First-principles data

TaNbP₂ [No. 8], Ge-for-P substitution (site 1 of 6), dopant: Ge, 5.56% | DFT (PBEsol) | lattice constant a 15.07 Å | lattice constant b 3.316 Å | lattice constant c 10.01 Å | mean dopant–neighbour distance over the 6 closest atoms 2.576 Å | relative change in volume per atom 0.577 %
Sc₂Ti₂O₇ [No. 12], Pb-for-Sc substitution, dopant: Pb, 16.7% | DFT (PBEsol) | lattice constant a 6.411 Å | lattice constant b 8.941 Å | lattice constant c 5.177 Å | mean dopant–neighbour distance over the 6 closest atoms 2.328 Å | relative change in volume per atom 2.447 %
orthorhombic lanthanum orthotantalate | DFT (PBEsol) | lattice constant a 3.944 Å | lattice constant b 14.68 Å | lattice constant c 5.600 Å | density 7.865 g/cm3 | mean nearest-neighbor separation 2.021 Å | min. internuclear distance 1.909 Å; vs experimental value: a = 3.948, b = 14.688, c = 5.679 Å (diffraction, on the paper's own axes)
Zn₂SeTe [No. 115], Sb-for-Te substitution, 1 of 8 replaced | DFT (PBEsol) | lattice constant a 4.137 Å | lattice constant c 5.859 Å | mean dopant–neighbour distance over the 4 closest atoms 2.553 Å | relative change in volume per atom -0.176 %
SrPtSi [P213] | DFT (PBE) | lattice constant a 6.541 Å | density 7.378 g/cm3 | mean nearest-neighbor separation 2.637 Å | min. internuclear distance 2.360 Å; vs experimental value: a = 6.485 Å
Sc₃In₂N₅ [No. 166], C-for-N substitution (site 1 of 3), dopant: C, 20% | DFT (PBEsol) | lattice constant a 3.238 Å | lattice constant c 39.68 Å | mean dopant–neighbour distance over the 6 closest atoms 2.343 Å | relative change in volume per atom 2.248 %
Li₄SrSe₂Br₂ [No. 123] | DFT (PBEsol) | lattice constant a 4.509 Å | lattice constant c 11.16 Å
HfZrTiN₃ [No. 44] | DFT (PBEsol) | lattice constant a 3.137 Å | lattice constant b 4.437 Å | lattice constant c 9.399 Å
Nb2MoCN2 [P-6m2] | DFT (PBE) | lattice constant a 2.957 Å | lattice constant c 8.592 Å | density 8.214 g/cm3 | mean nearest-neighbor separation 2.201 Å | min. internuclear distance 2.176 Å
R8 elemental silicon [No. 148], at a (0001) biaxial strain of -1% | DFT (PBEsol) | lattice constant a 9.275 Å | lattice constant c 5.642 Å
MgZn₂Te₃ [No. 156] | r2SCAN meta-GGA | lattice constant a 4.392 Å | lattice constant c 21.71 Å
AlTlS2 [P63/mmc], In substituting for Al, 1 in 8 | r2SCAN meta-GGA | lattice constant a 3.615 Å | lattice constant c 14.97 Å | mean dopant–neighbour distance over the 6 closest atoms 2.580 Å | relative change in volume per atom 2.219 %
RuGe [No. 221] | r2SCAN meta-GGA | lattice constant a 3.013 Å
Ti [Fm-3m] | DFT (PBEsol) | lattice constant a 4.054 Å; vs experimental value: Ti (fcc, Fm-3m): a = 4.116 Å (film, nanostructure, nanocrystalline, ECR plasma sputtered on NaCl, X-ray and electron diffraction)
W₂Mo₅ [No. 12], Ta-for-Mo substitution (site 3 of 3), 1 of 20 replaced | DFT (PBE) | lattice constant a 9.500 Å | lattice constant b 4.494 Å | lattice constant c 5.260 Å | mean dopant–neighbour distance over the 8 closest atoms 2.767 Å | relative change in volume per atom 0.444 %
Y₉Sc₂InN₁₂ [No. 12] | DFT (PBE) | lattice constant a 5.924 Å | lattice constant b 10.26 Å | lattice constant c 11.28 Å
hafnium germanate [No. 65] | DFT-LDA | lattice constant a 6.454 Å | lattice constant b 6.576 Å | lattice constant c 3.023 Å
NbWS₂Se₂ [No. 6] | PBE+D3(BJ) | lattice constant a 5.714 Å | lattice constant b 3.300 Å | lattice constant c 6.378 Å | density 7.244 g/cm3 | mean nearest-neighbor separation 2.457 Å | cell angle beta (conventional cell) 108.1 deg
MgZnSi₂O₆ [No. 146], vanadium-for-Si substitution (site 1 of 2), dopant: V, 25% | DFT (PBEsol) | lattice constant a 4.824 Å | lattice constant c 13.68 Å | mean dopant–neighbour distance over the 6 closest atoms 1.907 Å | relative change in volume per atom 3.021 %
LaMn₂Ge₂ [No. 139] | DFT (PBEsol) | lattice constant a 4.001 Å | lattice constant c 10.91 Å; vs experimental value: a = 4.196, c = 10.981 Å (ThCr2Si2-type tetragonal, 300 K, powder XRD)
cubic lead difluoride, Ba-for-Pb substitution, 1 of 8 replaced | r2SCAN meta-GGA | lattice constant a 5.952 Å | mean dopant–neighbour distance over the 8 closest atoms 2.640 Å | relative change in volume per atom 1.678 %
W3MoS2Te6 [Pm], Cl substituting for Te (site 1 of 6), 16.7% Cl | r2SCAN+D3(BJ) | lattice constant a 6.189 Å | lattice constant b 3.361 Å | lattice constant c 13.62 Å | mean dopant–neighbour distance over the 3 closest atoms 2.684 Å | relative change in volume per atom -2.859 %
TiAlO₃ [No. 148], Pb-for-Ti substitution, 1 of 8 replaced | DFT (PBE) | lattice constant a 5.014 Å | lattice constant c 13.90 Å | mean dopant–neighbour distance over the 6 closest atoms 2.428 Å | relative change in volume per atom 3.481 %
NbSi₃C₄ [No. 156], vanadium-for-Nb substitution, 1 of 4 replaced | DFT (PBEsol) | lattice constant a 3.130 Å | lattice constant c 10.50 Å | mean dopant–neighbour distance over the 4 closest atoms 1.971 Å | relative change in volume per atom -1.369 %
Al₄Se₃S [No. 156] | PBE+D3(BJ) | lattice constant a 3.686 Å | lattice constant c 16.21 Å
rock-salt NbC [Fm-3m], B substituting for C, 1 in 16 | DFT (PBEsol) | lattice constant a 4.455 Å | mean dopant–neighbour distance over the 6 closest atoms 2.250 Å | relative change in volume per atom 0.524 %
ZrRuN₂ [No. 166] | DFT (PBE) | lattice constant a 3.316 Å | lattice constant c 13.45 Å | density 8.566 g/cm3 | mean nearest-neighbor separation 2.198 Å | min. internuclear distance 2.176 Å
MnMoO4 [P2/c], Ta substituting for Mo, 1 in 4 | DFT-LDA (remark: not the ground state) | lattice constant a 4.442 Å | lattice constant b 5.416 Å | lattice constant c 4.799 Å | mean dopant–neighbour distance over the 6 closest atoms 1.975 Å | relative change in volume per atom 1.011 %
WMoN₂ [No. 156], S-for-N substitution (site 3 of 4), 25% S doping, -1.6% biaxial strain in the (0001) plane | DFT (PBE) | lattice constant a 2.812 Å | lattice constant c 12.56 Å | mean dopant–neighbour distance over the 6 closest atoms 2.524 Å | relative change in volume per atom 8.012 %
LaCuOSe [P4/nmm], As substituting for Se, 1 in 8 | DFT (PBE) | lattice constant a 4.073 Å | lattice constant c 8.882 Å | mean dopant–neighbour distance over the 4 closest atoms 2.435 Å | relative change in volume per atom 0.233 %
stannic oxide [No. 65], Sb-for-Sn substitution (site 2 of 2), +1% (110) epitaxial strain, dopant fraction 1/8 | DFT (PBEsol) | lattice constant a 6.760 Å | lattice constant b 6.801 Å | lattice constant c 3.238 Å | mean dopant–neighbour distance over the 6 closest atoms 2.049 Å | relative change in volume per atom 0.533 %
RbNaH₂ [No. 123], Cs-for-Rb substitution, 1 of 8 replaced | r2SCAN meta-GGA | lattice constant a 3.955 Å | lattice constant c 5.614 Å | mean dopant–neighbour distance over the 6 closest atoms 2.888 Å | relative change in volume per atom 2.330 %